First-principles data

Formula, Space group, System, Theory, Cell volume per atom [A^3/atom], experiment
MnB4, Pnnm, +2% biaxial strain in the (100) plane, PET-OMat-S (machine-learned potential), 7.4, unstrained MnB4 (C2/m): volume 7.33 Å³/atom (diffraction)